DFT results

With GGA-PBE, we obtain for intermetallic YFe₄ in I4/mmm, #139 a V/N of 14.8 Å³/atom.

With r2SCAN+U, we obtain for the gadolinium scandium tungsten oxide GdScWO₆ in P321, #150 a V/N of 12.7 Å³/atom.

Calculations on SrCuSi₂O₆ in I4/m, #87 with r²SCAN yield a V/N of 13.3 Å³/atom.

With r²SCAN, we obtain for intermetallic Mn₂Cu₅Zn in P4/mmm, #123 a V/N of 12.5 Å³/atom.

With r²SCAN, we obtain for intermetallic MgZrRuIn in F4̄3m, #216 a V/N of 18.1 Å³/atom.

Calculations on Ra₂PI in R3̄m, #166 with r2SCAN+rVV10 yield a V/N of 43.5 Å³/atom.

With r²SCAN, we obtain for intermetallic Mg₁₃TlPb₅ in P3m1, #156 a V/N of 26.1 Å³/atom.

With GGA-PBE, we obtain for the barium nickel iridium oxide Ba₂NiIrO₆ in C2/m, #12 a V/N of 13.8 Å³/atom.

With r2SCAN+rVV10, we obtain for HfAs2O6F2 in P-3 (no spin) a V/N of 15.1 Å³/atom.

With HSE, we obtain for iron tetrafluoride in I4₁md, #109 a V/N of 12.8 Å³/atom.

Calculations on cubic pyrochlore cadmium pyroniobate with r²SCAN yield a V/N of 12.7 Å³/atom. In the lab, Cd2Nb2O7 (Fd-3m) shows a volume of 12.67 Å³/atom (diffraction).

With r2SCAN+U, we obtain for the manganese oxide Mn₃O₅ in Cmcm, #63 a V/N of 11.1 Å³/atom.